| Formula | Space group | Functional | Remark | Result | experiment |
|---|---|---|---|---|---|
| EuF2 | Fm-3m | revPBE | - | lattice constant a 5.967 Å | a = 5.84 Å (fluorite, nearest to 1:2 stoichiometry obtained, may contain some trifluoride) |
| manganosite (MnO) | - | PBE+D3 | D3 may have made this false | lattice constant a 4.456 Å | a = 4.445 Å (rock-salt, listed as Mn1-xO) |
| spinel MnO$_{4}$V$_{2}$ | - | RPBE | - | lattice constant a 8.571 Å | a = 8.52 Å (cubic spinel, 298 K) |
| perovskite O$_{3}$ScTb | - | HSEsol | - | lattice constant a 5.675 Å; lattice constant b 7.844 Å; lattice constant c 5.390 Å | a = 5.73, b = 7.916, c = 5.464 Å (orthorhombic perovskite, Pnma setting, powder X-ray diffraction, on the paper's own axes) |
| Mn2Al3Si3O11(OH)3 | P21/m | AM05 | - | lattice constant a 8.679 Å; lattice constant b 5.763 Å; lattice constant c 9.664 Å; cell angle β 109.42 degrees | - |
| orthorhombic F$_{3}$Sb | Ama2 | vdW-DF3-opt2 | - | lattice constant a 7.178 Å; lattice constant b 7.346 Å; lattice constant c 4.818 Å | a = 7.26, b = 7.46, c = 4.95 Å (single crystal, single-crystal diffraction, on the paper's own axes) |
| orthorhombic LuSi | Cmcm | hybrid DFT (HSE06) | - | lattice constant a 4.158 Å; lattice constant b 10.287 Å; lattice constant c 3.761 Å | a = 4.15, c = 3.75 Å (on the paper's own axes) |
| tetragonal B$_{4}$Ce | P4/mbm | optB86b-vdW | - | lattice constant a 7.169 Å; lattice constant c 4.070 Å | a = 7.203, c = 4.101 Å (diffraction) |
| monoclinic CsInTe$_{2}$ | C2/c | BLYP | - | lattice constant a 13.120 Å; lattice constant b 13.121 Å; lattice constant c 18.828 Å; cell angle β 100.06 degrees | - |
| BiCu3S3 | P212121 | hybrid DFT (HSE06) | - | lattice constant a 6.786 Å; lattice constant b 7.940 Å; lattice constant c 10.371 Å | a = 6.716, b = 7.723, c = 10.395 Å (diffraction, on the paper's own axes) |
| α-InCl | P213 | DFT (PBE) | - | lattice constant a 12.590 Å | a = 12.368 Å (diffraction) |
| orthorhombic Ag$_{2}$NbP$_{2}$S$_{8}$ | Pnma | rVV10 | - | lattice constant a 12.225 Å; lattice constant b 26.992 Å; lattice constant c 6.857 Å | a = 12.219, b = 26.372, c = 6.752 Å (diffraction, on the paper's own axes) |
| rock salt ClK | Fm-3m | DFT (r2SCAN) | - | lattice constant a 6.291 Å | a = 6.29 Å (298 K) |
| YbIn3 | Pm-3m | r2SCANh | - | lattice constant a 4.616 Å | a = 4.616 Å (ordered Cu3Au type) |
| hexagonal Br$_{3}$La | P6$_{3}$/m | DFT (r2SCAN) | - | lattice constant a 8.080 Å; lattice constant c 4.512 Å | a = 7.971, c = 4.522 Å |
| marcasite FeTe$_{2}$ | - | BLYP | - | lattice constant a 5.410 Å; lattice constant b 6.425 Å; lattice constant c 3.989 Å | a = 5.26 Å (ε, oP6, on the paper's own axes) |